Simulation summary

1. CdZnS2 (I-42d), (110) surface, 7.9 Å film: MACE-MPA-0 (machine-learned potential) surface energy 0.37 J/m2
2. SnPtO4 (C2/m), sheet, 3 layers: rVV10 ionization potential 7.53 eV
3. SrY2O4 (I41/amd), Na-on-Sr substitution (Na_Sr), 1-in-4 replacement: HSE calculated widest gap near the Fermi level 5.111 eV, calculated gap between filled and empty levels 0.000 eV, net spin moment of the cell 1 μB, largest spin moment on one atom 0.143 μB [lab value: undoped SrY2O4 (Pnma): band gap 6.1 eV (vacuum-ultraviolet reflectance)]
4. Ca2CoC2N2 (Ibam), Al-on-Co substitution (Al_Co), 1-in-4 replacement: mBEEF density of states within about 0.4 eV of the Fermi level 0.258 states/eV per atom
5. Sn2Te2Se (R-3m): optB86b-vdW density of states within about 0.2 eV of the Fermi level 0.473 states/eV per atom
6. CaNiRuGe2 (100) surface (I-4m2), d_slab = 6.0 Å: vdW-DF3-opt2 (remark: doubtful: it includes the strain energy of another functional's geometry) surface energy 1.62 J/m2
7. Mn2AuC (11-20) surface (R-3m), d_slab = 7.2 Å: WC density of states within about 0.2 eV of the Fermi level 0.598 states/eV per atom, spin polarisation near the Fermi level -34.10 %, largest spin moment on one atom 3.085 μB
8. BaScP2O8 (P-3m1), Se-on-P substitution (Se_P), 1-in-6 replacement: HLE17 density of states within about 0.4 eV of the Fermi level 0.663 states/eV per atom
9. Y2Zn5Si (P21/m): GGA-PBEsol density of states within about 0.4 eV of the Fermi level 0.366 states/eV per atom
10. Na4AgI5 (R-3m), neutral vacancy on the I sublattice (V_I) (site 2 of 3), simulation box of 30 atoms: HSE calculated widest gap near the Fermi level 2.393 eV, calculated gap between filled and empty levels 0.300 eV, net spin moment of the cell 1 μB, largest spin moment on one atom 0.022 μB
11. Ca2PtAs2 (001) surface (C2/m), d_slab = 9.6 Å: r2SCAN+SOC density of states within about 0.2 eV of the Fermi level 0.540 states/eV per atom
12. La2Rh3ZnP4 (P-4m2), Mg-on-Zn substitution (Mg_Zn), 1-in-4 replacement: PET-MAD-S 1.6 (machine-learned potential) substitution energy -0.57 eV
13. Ac2S2Te (11-20) surface (P-3m1), d_slab = 9.7 Å: HSE calculated band gap 2.74 eV
14. Ga7AlN6P2 (Pm), neutral Al antisite on the Ga site (Al_Ga) (site 5 of 5), 32-atom cell, chemical potentials of the pure elements: HSE (remark: doubtful: it includes the strain energy of another functional's geometry) formation energy -1.42 eV
15. Sr2TiNbB8 (Immm): r²SCAN density 5.027 g/cm³, mean distance to the nearest neighbour 2.088 Å, lattice constant a 3.137 Å, lattice constant b 5.428 Å, lattice constant c 15.62 Å, mean distance from Nb to its 12 nearest neighbours 2.429 Å
16. NbW2S3Te3 (Cm), sheet, 2 layers: optB86b-vdW (remark: doubtful) work function 5.09 eV
17. ordered ZnS0.75Se0.25 (Cm): N12 median energy of the optical transitions 6.261 eV
18. L12 Pd3Sn (Pm-3m), Bi-on-Pd substitution (Bi_Pd), 1-in-24 replacement: HSE (remark: doubtful: it includes the strain energy of another functional's geometry) substitution energy 1.91 eV
19. Ti4PdS8 (I-4m2), neutral vacancy on the S sublattice (V_S) (3-fold site), simulation box of 26 atoms: r²SCAN mean outward shift of the defect site's first shell of neighbours 0.357 Å, largest shift of a host atom 0.399 Å
20. TiRuSi (010) surface (Pnma), d_slab = 3.9 Å: r2SCAN+D3(BJ)+SOC calculated band gap 0.00 eV
21. In4Al2N3P3 (Cm): HSE density of states within about 0.4 eV of the Fermi level 0.064 states/eV per atom
22. TaAl (101) surface (I41/amd), d_slab = 10.7 Å: r²SCAN density of states within about 0.2 eV of the Fermi level 0.615 states/eV per atom
23. Na2SnI4 (Cmmm): r²SCAN volume 38.6 Å³/atom
24. TaNi2Ga (Fm-3m), (110) surface, 10.4 Å film: r²SCAN density of states within about 0.2 eV of the Fermi level 0.614 states/eV per atom
25. CaAl4 (Fmmm): MS-PBEl density of states within about 0.4 eV of the Fermi level 0.324 states/eV per atom
26. ScFeAl5 (P4/mmm), Mo substituting for Fe, 1 in 4: GGA-PBEsol substitution energy 1.77 eV
27. SrWO4 (C2/c), Cd-on-W substitution (Cd_W), 1-in-4 replacement: DD-r2SCANH calculated gap between filled and empty levels 4.468 eV, net spin moment of the cell 4 μB, largest spin moment on one atom 0.888 μB
28. W2Cr (001) surface (Cmcm), d_slab = 10.9 Å: DFT-LDA work function 5.05 eV
29. Ba2GaSnAs (010) surface (P21/m), d_slab = 9.2 Å: MS0 (remark: doubtful: it includes the strain energy of another functional's geometry) surface energy 0.65 J/m2
30. CaRu2O6 (P-31m), neutral vacancy on the O sublattice (V_O), simulation box of 27 atoms: r²SCAN largest shift of a host atom 0.165 Å
31. Ag8Al (001) surface (I4/mmm), d_slab = 8.1 Å: EAM (force field) surface energy 0.99 J/m2
32. Rb2KRhCl6 (P-3m1), S-on-Cl substitution (S_Cl), 1-in-18 replacement: r2SCAN+rVV10 substitution energy 2.33 eV